| formula | space group | experimental value | method | result |
|---|---|---|---|---|
| 2H-VSe2 | P63/mmc | VSe2 (1T trigonal, P-3m1): bulk modulus 46.5 GPa (300 K, high-pressure powder x-ray diffraction) | r2SCAN+rVV10 | bulk elastic modulus 42 GPa |
| Ca2LaCu4O8 | No. 13 | - | r2SCAN | magnetic moment 0.00 μB/atom |